Calculations on the (100) surface of tetragonal tin dioxide (SnO2) (I4/m) (16.2 Å film) with PBE+D3 yield an ionization potential of 7.47 eV. Experiment gives SnO2 (P42/mnm) an ionisation energy of 7.9 eV.

With GGA-PBEsol, we obtain for trigonal titanium orthosilicate (TiSiO4) (P321) an a-axis length of 5.323 Å, a cell length c of 9.283 Å, a crystal density of 2.041 g cm⁻³, a mean NN distance of 1.701 Å and an average distance d_avg from Ti to the 4 nearest atoms of 1.805 Å.

With GGA-PBE, we obtain for the (010) surface of TiSi (Cmmm) (16.5 Å film) a density of electronic states g(E) within roughly 0.2 eV on either side of the Fermi level of 0.639 states/eV per atom.

With optB86b-vdW, we obtain for rhombohedral Ba2OS(11-20) (R-3m) (6.2 Å film) a theoretical band gap of 1.48 eV.

With optB86b-vdW, we obtain for monoclinic AsLiSe2(110) (C2/m) (10.9 Å film) (remark: doubtful: it includes the strain energy of another functional's geometry) a surface energy γ of 0.30 J/m2.

With r²SCAN, we obtain for B3 aluminum phosphide a heat of formation of -0.75 eV per atom. Experimentally, it has a formation enthalpy of -166.5 kJ/mol (single crystal, 298 K).

Calculations on rhombohedral ordered Hg0.5Zn0.5S (R3m) with GGA-PBEsol yield a heat of formation of -0.49 eV per atom.

Calculations on anti-rutile dititanium nitride(100) (7.4 Å film) with GGA-PBE yield a mean NN distance of 2.045 Å, a slab thickness between the outermost nuclei of 6.348 Å and a minimum nearest-neighbour distance of 1.977 Å.

With r2SCAN+D3(BJ)-ATM, we obtain for a sheet of Bi2Sb2Se3Te3 (Cm) (1 layer) (remark: doubtful) an ionization potential of 5.82 eV.

With GGA-PBEsol, we obtain for the (110) surface of tetragonal NaAgCl2 (sodium silver chloride) (P4/mmm) (11.0 Å film) a surface energy γ of 0.17 J/m2.

Calculations on a 2D form of hexagonal tantalum diselenide (TaSe2) (P63/mmc) (2 layers) with PBE+D3(BJ) yield a cleavage energy E_cl of 0.57 J/m2.

With rVV10, we obtain for TaS2 (R-3m) a density of electronic states g(E) within roughly 0.2 eV on either side of the Fermi level of 0.479 states/eV per atom.

Calculations on HgZnS2O8 (Pm) with PW91 yield an average electron effective mass of 0.43 m_0.

With PBE0@PBE, we obtain for beta-AlGaO3(100) (C2/m) (17.7 Å film) a theoretical min. direct gap of 5.509 eV. Experiment gives AlGaO3 (alloy, R-3c) a band gap of 6.45 eV (film, XPS energy-loss onset).

Calculations on the (001) surface of cubic tin disulfide (SnS2) (Fd-3m) (13.2 Å film) with PW91 (remark: doubtful: it includes the strain energy of another functional's geometry) yield a surface energy γ of 0.30 J/m2.

Calculations on a 2D form of hexagonal AsHg3ISSe3 (P63mc) (1 layer) with r2SCAN+D3(BJ) yield a theoretical band gap of 2.16 eV.